MACE-MPA-0 (machine-learned potential) gives Bi$_{2}$MgNi$_{2}$Ti (space group R3m, rhombohedral) an atomic volume of 20 Å³/atom.

HSE06 hybrid DFT gives the (010) surface of BaZn2As2 (space group Pnma) (8.4 Å film) a calculated direct band gap of 1.473 eV.

DFT-LDA gives yttrium(III) oxide(0001) (space group R$\bar{3}$c, rhombohedral) (5.0 Å film) a surface formation energy of 1.7 J/m2. Experimentally, Y2O3 (cubic, Ia-3) has a mean surface energy of 1.66 J/m² (surface enthalpy).

vdW-DF2 predicts that Ni3Sb (space group Pmmn) (remark: doubtful: it includes the strain energy of another functional's geometry) has a ΔH$_{f}$ of 0.2 eV atom⁻¹. Experimentally, Ni3Sb (Pmmn) has a formation enthalpy of -75.3 kJ/mol (δ).

DFT-LDA predicts that a neutral Ge vacancy in HfGeO4 (space group Cmmm) (24-atom cell) (remark: doubtful: the moment doesn't fit the electron count, so bands are partly filled on this k-mesh) has a net spin magnetic moment per cell of 3.3 μ_B and a largest on-site spin moment of 0.722 μ_B.

MS2 gives a freestanding sheet of tantalum(IV) sulfide (space group R$\bar{3}$m, rhombohedral) (2 layers) a density of states N(E) averaged over approximately E$_{F}$ ± 0.2 eV of 0.467 states/eV per atom.

GGA-PBE gives SiSn (space group R3m, rhombohedral) a lattice parameter a of 4.249 Å and a lattice constant c of 53.25 Å.

GGA-PBE predicts that magnesium chromite (space group I4$_{1}$/amd, tetragonal) has a largest on-site spin moment of 3.011 μ_B. Measurements on it find an ordered moment of 1.63 μB (for Cr, neutron powder diffraction).

vdW-DF-C09 gives Al$_{4}$BaGe$_{3}$SiZr (space group Pm, monoclinic) a ΔH$_{f}$ of -0.3 eV atom⁻¹.

GGA-PBEsol predicts that MgZnCd4Te6 (space group Cm) has a ρ of 5.482 g cm⁻³, a ⟨d$_{NN}$⟩ of 2.727 Å, a lattice parameter a of 7.845 Å, a b of 13.60 Å, a lattice constant c of 7.849 Å and an angle between the a and c axes of the conventional cell of 109.2 °.

PW91 gives In substituting for Hg in HgZn2S3 (space group P63mc) (1 in 6) a substitution energy E$_{sub}$ of 0.1 eV.

PET-OMAD-S (machine-learned potential) predicts that Ge$_{4}$Si$_{3}$Sn (space group P$\bar{4}$3m, cubic) has a transverse sound velocity v$_{t}$ of the polycrystalline aggregate of 2.746 km s⁻¹ and a Debye temperature Θ$_{D}$ from the average sound velocity of 321.2 K.

MACE-MPA-0 (machine-learned potential) predicts that the (10$\bar{1}$1) surface plane of heazlewoodite (nickel subsulphide) (8.1 Å film) has a surface formation energy of 0.8 J/m2.

GGA-PBE predicts that Ga$_{3}$InMg$_{2}$O$_{8}$ (space group R$\bar{3}$m, rhombohedral) has an atomic volume of 11 Å³/atom.

SevenNet-l3i5 (machine-learned potential) predicts that Au$_{4}$Pb$_{2}$Zr$_{3}$ (space group P$\bar{6}$2m, hexagonal) has a ΔH$_{f}$ of -0.2 eV atom⁻¹.

GGA-PBE predicts that a neutral W vacancy (site 2 of 2) in CrMoN$_{4}$W$_{2}$ (space group Cm, monoclinic) (24-atom cell) (remark: doubtful) has a density of states N(E) averaged over approximately E$_{F}$ ± 0.4 eV of 0.412 states/eV per atom, a spin polarisation in the vicinity of the Fermi level of 8.45 %, a net spin magnetic moment per cell of 2.849 μ_B and a largest on-site spin moment of 1.710 μ_B.

PET-OMat-S (machine-learned potential) gives Pd substituting for Ag in Ag (space group Fm-3m) (1 in 27) a substitution energy E$_{sub}$ of -0.3 eV.

rev-vdW-DF2 predicts that a sheet of BN (space group P-6m2) (2 layers) (remark: doubtful) has an E$_{vac}$ − E$_{CBM}$ of 1.7 eV. When BN (cubic, F-43m) is measured, the electron affinity is -0.3 eV.

HSE06@PBE predicts that a sheet of SbPO4 has an E$_{vac}$ − E$_{CBM}$ of 1.7 eV.

GGA-PBEsol predicts that C$_{2}$Fe$_{3}$(110) (space group I4/mmm, tetragonal) (8.0 Å film) (remark: doubtful: it includes the strain energy of another functional's geometry) has a surface formation energy of 1.0 J/m2.

GGA-PBE gives Ta3NbO10 (space group Pm) a ρ of 5.306 g cm⁻³, a ⟨d$_{NN}$⟩ of 1.869 Å, a lattice parameter a of 5.736 Å, a b of 3.598 Å, a lattice constant c of 12.06 Å and an angle between the a and c axes of the conventional cell of 90.03 °.

r2SCAN meta-GGA gives Ga incorporated on the Ge sublattice (site 1 of 5) in Ge$_{5}$N$_{8}$Si (space group Pm, monoclinic) (1 in 10) a lattice parameter a of 7.986 Å, a b of 3.049 Å, a lattice constant c of 8.028 Å, a ⟨d⟩ from the doped site to its 4 NNs of 1.881 Å and a relative variation of the volume per atom of 1.020 %.

r2SCAN+rVV10 gives a neutral Sn vacancy (site 2 of 3) in HfS$_{8}$Sn$_{3}$ (space group P1, triclinic) (24-atom cell) a calculated E$_{gap}$ (HOMO-LUMO) of 0.073 eV.

GGA-PBE predicts that CHfN$_{3}$Ti$_{3}$(11$\bar{2}$0) (space group R3m, rhombohedral) (6.2 Å film) has a ⟨d$_{NN}$⟩ of 2.024 Å, a slab thickness between the outermost nuclei of 4.769 Å and a minimum atomic pair distance r$_{min}$ of 1.972 Å.

GGA-PBEsol gives the (100) surface of FeB-type HfSi (space group Pnma) (3.4 Å film) a surface formation energy of 2.6 J/m2.

GGA-PBE predicts that NbO$_{4}$Ti(010) (space group Cmmm, orthorhombic) (3.4 Å film) has a surface formation energy of 0.9 J/m2.

GGA-PBE predicts that the neutral B interstitial in FeB-type titanium monosilicide (32-atom cell, Si-rich) (remark: doubtful: it includes the strain energy of another functional's geometry) has a ΔE$_{f}$ of 1.5 eV.

SevenNet-l3i5+D3(BJ) (machine-learned potential) predicts that In2GaAlSb4 (space group Cm) has an atomic volume of 32 Å³/atom.

HSE06 hybrid DFT predicts that a (100) film of ZrTiSi2 (about 7 Å thick (on the ordered crystal's own axes), with Ta for the outermost Ti) has a calculated band-gap energy of 0.0 eV.

GGA-PBEsol predicts that HgMg$_{3}$STe$_{3}$(11$\bar{2}$0) (space group P3m1, trigonal) (8.9 Å film) has a ⟨d$_{NN}$⟩ of 2.618 Å, a slab thickness between the outermost nuclei of 7.437 Å and a minimum atomic pair distance r$_{min}$ of 2.353 Å.

GGA-PBE gives the (100) surface of SrBr2 (space group Pnma) (5.8 Å film) an E$_{vac}$ − E$_{CBM}$ of 2.4 eV.

PBE+rVV10L gives HfO$_{8}$TiV$_{2}$ (space group Cm, monoclinic) (remark: doubtful: it includes the strain energy of another functional's geometry) a ΔH$_{f}$ of -2.8 eV atom⁻¹.